First-principles data

Compound  Symmetry  System  Method  Remark  Result  experiment
Ni3Te2Se4 (010)  C2/m  5.5-Å-thick slab  HSE03  -  calculated band gap 0.0 eV  -
TiYGe (100)  I4/mmm  4.0-Å-thick slab  HSE06  doubtful: it includes the strain energy of another functional's geometry  surface energy 1.6 J/m2  -
Al2Cu4Ti3 (11-20)  P-3m1  6.4-Å-thick slab  HSE06  doubtful: it includes the strain energy of another functional's geometry  surface energy 1.8 J/m2  -
HfTi2Cu4Si4  Imm2  -  SOGGA11  doubtful: it includes the strain energy of another functional's geometry  formation energy -0.3 eV/atom  -
3R-WSe2  -  -  GFN1-xTB (tight binding)  doubtful: it relaxed to a cell whose proportions differ from the given one's by over 8%  shear modulus (Hill average) 39.67 GPa; Young's modulus (Hill average) 95.66 GPa; elastic constant C11 183.2 GPa; elastic constant C12 25.23 GPa; elastic constant C13 13.93 GPa; elastic constant C33 68.46 GPa  WSe2 (P63/mmc): Young's modulus = 258.6 GPa (monolayer)
LiCl (110)  P4_2/mnm  11.6-Å-thick slab  LDA  -  electron affinity 2.2 eV  -
A15 CoV3  -  Au_Co defect, 1 out of 8  MACE-MPA-0 (machine-learned potential)  -  substitution energy 0.9 eV  -
YSc2InN4  P2/m  neutral N vacancy (next to 2 In, 3 Sc and 1 Y), 32-atom cell  HSEsol  -  calculated widest gap near the Fermi level 1.091 eV; calculated gap between filled and empty levels 0.000 eV  -
MoTe2  P-6m2  -  HSE06  -  calculated band gap 1.3 eV  MoTe2 (2H, P63/mmc): band gap = 0.88 eV (300 K, infrared measurement at ambient conditions)
Zn2NiPt6  Fmmm  -  r2SCAN  -  volume 14 Å³/atom  -
In2Au3PdCa2  P3m1  neutral V_Au defect (next to 3 Au, 4 Ca, 3 In and 1 Pd), relative to the pure elements, supercell of 32 atoms  PBEsol  -  formation energy 1.1 eV  -
Zn2CuTa (110)  P4/mmm  5.9-Å-thick slab  r2SCAN  -  density of states within about 0.2 eV of the Fermi level 0.553 states/eV per atom  -
AgCuSn  F-43m  (110) surface, 8.6 Å film  HSE06  doubtful  density of states within about 0.2 eV of the Fermi level 0.247 states/eV per atom  -
CdPb4Te5  Immm  -  PBEsol  doubtful: the gap is so narrow that the bands may be crossed or inverted  calculated band gap 0.0 eV  -
Hf2ZrN2  R3m  -  vdW-DF-cx  -  density of states within about 0.2 eV of the Fermi level 0.691 states/eV per atom  -
W3MoO12  Cm  -  rev-vdW-DF2  -  volume 13 Å³/atom  -
Sr2MgAu4Ge3  C222  Ga substituting for Ge (4-fold site), 1 in 9  r2SCAN+D3(BJ)  -  density of states within about 0.4 eV of the Fermi level 0.406 states/eV per atom  -
Rh6Ca2B (111)  Fm-3m  14.0-Å-thick slab  LDA  doubtful: it includes the strain energy of another functional's geometry  surface energy 1.8 J/m2  -
cubic PdSe2  -  Li_Pd defect, 1 out of 8  r2SCAN  -  substitution energy -1.5 eV  -
Al4Cu4Mo3  Cm  -  optB88-vdW  -  density of states within about 0.4 eV of the Fermi level 0.527 states/eV per atom  -
Mg2HgSeSTe  Cm  -  r2SCAN  -  electron effective mass 0.13 m_e  -
MgHf2Ir3  P4/mmm  (110) surface, 4.4 Å film  HSE06  -  calculated band gap 0.0 eV  -
CdAl2Te4  P-42m  Ge substituting for Al, 1 in 8  HSE12s  -  calculated gap between filled and empty levels 0.217 eV; largest spin moment on one atom 0.109 μB  -
Ru2WTi3 (110)  P4/mmm  4.3-Å-thick slab  HSE06  -  density of states within about 0.2 eV of the Fermi level 0.649 states/eV per atom  -